[revPBE, under hydrostatic pressure] siderite (FeCO3) [R-3c]: bulk modulus = 81 GPa [experiment: bulk modulus = 117 GPa]
[PBE+U, under hydrostatic pressure] scheelite-type barium molybdate(VI): bulk modulus = 55 GPa [experiment: bulk modulus = 56 GPa (scheelite, high-pressure synchrotron powder X-ray diffraction)]
[r2SCANh] zinc-blende CdS [F-43m]: bulk modulus = 62 GPa [experiment: CdS (greenockite, P63mc): bulk modulus = 62.7 GPa (single crystal, 298 K, adiabatic)]
[AM05] spinel-type potassium mercuricyanide: bulk modulus = 14 GPa
[PET-OMat, Reuss's bound at 300 K, on a structure that the potential relaxed and DFT didn't] bütschliite C2CaK2O6: bulk modulus = 35 GPa [experiment: bulk modulus = 46.9 GPa (single crystal, 295 K, single-crystal and powder synchrotron XRD in a diamond anvil cell)]
[vdW-DF2] body-centered cubic elemental sodium: bulk modulus = 8 GPa [experiment: bulk modulus = 6.8 GPa (isothermal)]
[PBE0] monoclinic zinc tungsten oxide: bulk modulus = 150 GPa [experiment: bulk modulus = 145 GPa (wolframite, powder, high-pressure x-ray diffraction)]
[B3LYP] beta-B2HfO5: bulk modulus = 230 GPa [experiment: bulk modulus = 223 GPa (single crystal, synchrotron single-crystal X-ray diffraction in a diamond anvil cell)]